Simulation summary

| crystal | symmetry | case | method | remark | volume [Å3/atom] | experiment |
|---|---|---|---|---|---|---|
| MnW | Cmmm, no. 65 | - | MACE-MPA-0 (machine-learned potential) | - | 14.0 | - |
| B₂CoFe | Pmn2₁, no. 31 | (010)-plane biaxial strain: -0.5% | revPBE | - | 8.0 | - |
| Ce₂O₈SiSn | I4̄m2, no. 119 | - | SevenNet-0 (machine-learned potential) | - | 14.3 | - |
| Co₉Fe | Amm2, no. 38 | under an applied pressure of 6 GPa | EAM (force field) | - | 10.8 | - |
| HfTa2C3 | Immm | -0.5% biaxial strain in the (001) plane | PW91 | - | 11.6 | - |
| ClCo₂P | P3m1, no. 156 | - | PET-OMat-S (machine-learned potential) | - | 15.0 | - |
| NbSn2S3Se3 | P3m1 | -1.5% biaxial strain in the (0001) plane | PBE+D3(BJ) | - | 21.8 | - |
| Ge₂Lu | Cmmm, no. 65 | (100)-plane biaxial strain: -1% | SevenNet-l3i5 (machine-learned potential) | doubtful: it relaxed to a cell whose proportions differ from the given one's by over 8% | 20.1 | - |
| Pd6Si2Ge | P-62c | - | GGA-PBEsol | - | 14.1 | - |
| MoO₈TaV | Cm, no. 8 | - | MACE-MPA-0 (machine-learned potential) | - | 13.9 | - |
| cubic BaO₃Ti | Pm3̄m, no. 221 | (001)-plane biaxial strain: -2.4% | PET-MAD-S 1.6 (machine-learned potential) | - | 12.3 | unstrained BaO3Ti (Pm-3m): volume 13.14 Å³/atom (298 K, diffraction) |
| CuZr | Cm | -2% biaxial strain in the (010) plane | PET-OMAD-S (machine-learned potential) | - | 16.6 | - |
| AlLuO₈Ta₂ | P2, no. 3 | - | r2SCAN meta-GGA | - | 11.3 | - |
| AlGaN₂ | P3m1, no. 156 | - | RPBE | - | 11.7 | - |
| Co₂Lu₃Sc | Fd3̄m, no. 227 | - | GGA-PBE | - | 20.0 | - |
| CoPtNi4Cu2 | P3m1 | at 7.5 GPa | EAM (force field) | - | 11.1 | - |
| Fe₃Ni₃Pt | R3m, no. 160 | (0001)-plane biaxial strain: +1.2% | PET-OMat-S (machine-learned potential) | - | 12.3 | - |
| rhombohedral Ba₂BiO₆Ta | - | - | GGA-PBE | - | 16.3 | - |
| BrI₂Na₃ | P3̄m1, no. 164 | - | GGA-PBE | - | 32.1 | - |
| AlHfN₃Ti₃ | P6̄m2, no. 187 | +1% uniaxial deformation along [112̄0] | PET-OMat-S (machine-learned potential) | - | 12.1 | - |
| Li₂S₄SnZn | I4̄, no. 82 | - | MACE-MPA-0 (machine-learned potential) | - | 21.8 | - |
| Fe2Co3Ni3 | Pmmm | - | GGA-PBEsol | - | 10.6 | - |
| Ge₂MoSi₂W | Amm2, no. 38 | - | GGA-PBE | - | 14.5 | - |
| BiFe₂O₆Ti | R3, no. 146 | - | GGA-PBE | - | 11.8 | - |